Computed values

Task: estimate the DFT (PBEsol) result for wurtzite ZnS in P63mc, No. 186.
Answer: volume 19.2 Å³ per atom
Measurements on it find a volume of 19.81 Å³/atom (diffraction).